r2SCAN meta-GGA gives Ba24Sr7PrO32 (space group R3m) a calculated density of 5.81 g/cc, an energy above the convex hull of competing phases of 41 meV per atom and a DOS at E_F of 0.10 per eV per atom.
r2SCAN meta-GGA predicts that a Nb2WB2(100) slab (space group P4/mbm) has a surface energy γ of 3.8 J/m^2.
r2SCAN+rVV10 predicts that a (10-1) slab of realgar (tetraarsenic tetrasulfide) has a surface energy γ of 0.2 J/m^2.
r2SCAN meta-GGA gives a CdAlSbS(01-15) slab (space group R3m) (remark: may be polar) a surface energy γ of 0.7 J/m^2.
r2SCAN meta-GGA gives Th5NiBi3 (space group P63/mcm) a cell volume per atom of 29 Å³ per atom.
HSE06+D3 predicts that zinc-blende gallium phosphide has a theoretical smallest direct band-gap energy E_g,dir of 3.03 eV, a theoretical band gap with SOC of 2.18 eV, a calculated density of 4.24 g/cc and an energy above the convex hull of competing phases of -406 meV per atom. As measured, it has a smallest direct gap of 2.78 eV (E0 end point of the alloy series), a band gap of 2.25 eV (zincblende, 300 K) and a density of 4.1 g/cm³.
r2SCAN meta-GGA predicts that Na2Zn3 (space group Immm) has a heat of formation of 0.0 eV per atom.
r2SCAN meta-GGA predicts that Hf5Te (space group C2/m) (non-spin-polarized) has a calculated density of 12.74 g/cc, a cohesive energy (E_coh) of 5.84 eV per atom and a DOS at E_F of 0.637 per eV per atom.
r2SCAN meta-GGA predicts that a CeNiGa(101) slab (space group Pnma) has a DFT-r2SCAN adsorption energy of atomic hydrogen of -0.80 eV, a *CH3 adsorption energy ΔE from r2SCAN of 0.12 eV and a difference in adsorption energy (H minus CH3) at the r2SCAN level of -0.92 eV.
r2SCAN meta-GGA gives Cu in an interstitial position (Cu_i) in Ba2Hf3O8 (space group C2/m) a difference in total cell magnetic moment (with minus without one interstitial Cu atom) of 0.00 μB.
r2SCAN meta-GGA gives V2In (space group I4/mmm) a heat of formation of 0.0 eV per atom.
r2SCAN meta-GGA gives Hf2ZrSb (space group Cmcm) a calculated density of 10.52 g/cc, an energy above the convex hull of competing phases of 7 meV per atom, a cohesive energy (E_coh) of 5.76 eV per atom and a DOS at E_F of 0.78 per eV per atom.
r2SCAN meta-GGA gives a Ta2VIr(110) slab (space group Fm-3m) an E_vac − E_F of 4.7 eV.
HSE06 hybrid DFT gives ilmenite-type LiNbO3 (space group R-3) a theoretical smallest direct band-gap energy E_g,dir of 5.61 eV, a theoretical band gap with SOC of 5.61 eV, a calculated density of 4.40 g/cc and an energy above the convex hull of competing phases of 24 meV per atom. When LiNbO3 (R3c) is measured, the smallest direct gap is 4.3 eV (single crystal, 298 K, direct transition) and the optical gap is 3.78 eV. When LiNbO3 (trigonal 3m, R3c) is measured, the density is 4.64 g/cm³ (single crystal).
r2SCAN meta-GGA predicts that Sr2NiRh2 (space group Cmce) (remark: the magnetic order is undecided) has a net magnetization of 0.0 Bohr magnetons per atom.
HSEsol gives CsNaTe (space group P4/nmm) a cell volume per atom of 39 Å³ per atom.